First-principles data

Formula, Symmetry, Case, Functional, Remark, Result, expt.
rhombohedral Al₂Ga₂BAs₅, "R3m, no. 160", +0.5% (101̄0) biaxial strain, HSE06, -, volume 21.2 Å³ per atom, -
TaNi2Cu, Pmmm, -, SCAN, -, density of states within about 0.2 eV of the Fermi level 0.686 states/eV per atom; mean Fermi velocity 3.795 10⁵ m/s, -
rhombohedral caesium hexafluoroosmate(V), "R3̄, no. 148", "ε = +3% along [11̄00], all other strain components zero", vdW-DF-cx, -, largest spin moment on one atom 2.166 μB, -
tetragonal La₂Cd₂Sb₂N, "I4/mmm, no. 139", -, HSE06, -, elastic constant C33 121.8 GPa; elastic constant C44 23.85 GPa; Poisson's ratio (Hill average) 0.272; longitudinal speed of sound in a polycrystal 3.776 km/s; transverse speed of sound in a polycrystal 2.112 km/s; elastic Debye temperature 237.2 K, -
cubic Ni₄PtZr, "F4̄3m, no. 216", -, EAM (force field), -, shear modulus (Hill average) 70.02 GPa; Young's modulus (Hill average) 187.1 GPa; elastic constant C11 266.1 GPa; elastic constant C12 152.6 GPa; elastic constant C44 80.61 GPa; Poisson's ratio (Hill average) 0.336, -
Zn4SSe3, Cm, "-1.5% biaxial strain in the (001) plane, other dimensions held", TASK, -, calculated band gap 3.08 eV, -
tetragonal SnIn₂MgAs₄, "I4̄2m, no. 121", +1% (001) biaxial strain, HSE06, -, volume 28.3 Å³ per atom, -
TiMnIrSn, F-43m, -, HSE06, -, volume 14.8 Å³ per atom, -
hexagonal Nb₅CN₄, "P6̄m2, no. 187", -, TM, -, density of states within about 0.2 eV of the Fermi level 0.309 states/eV per atom, -
Sc4N3, Pm-3m, -, HSE06, without LO-TO splitting, top optical phonon 514 cm⁻¹, -
tetragonal RhTa₅, "P4/mmm, no. 123", +1% (001) biaxial strain, PET-OMat-S (machine-learned potential), -, lowest optical phonon at the zone centre (negative if imaginary) 63.59 cm⁻¹, -
MgTe, R-3m, -2% uniaxial strain along [11-20], HSE06+D3, -, volume 32.7 Å³ per atom, unstrained MgTe (P63mc): volume = 33.00 Å³/atom (diffraction)
orthorhombic HfNa₂Cs₂Te₄, "C222, no. 21", -, PBEsol, -, calculated band gap 1.98 eV, -
Zn4SSe2Te, Cmmm, -, SevenNet-l3i5 (machine-learned potential), -, bulk modulus 69 GPa, -
KHI2, P63/mmc, -, PET-OMat-S+D3(BJ) (machine-learned potential), -, elastic constant C11 9.12 GPa; elastic constant C12 7.74 GPa; elastic constant C13 9.15 GPa; elastic constant C33 21.46 GPa; elastic constant C44 -0.54 GPa; highest zone-centre vibration of the computed cell 1377 cm⁻¹, -
cubic AlIrMnTa, "F4̄3m, no. 216", +1.5% uniaxial deformation along [111], BLYP, -, "energy relative to the unstrained cell 2.725 meV/atom; uniaxial stress, positive in tension 3.784 GPa", -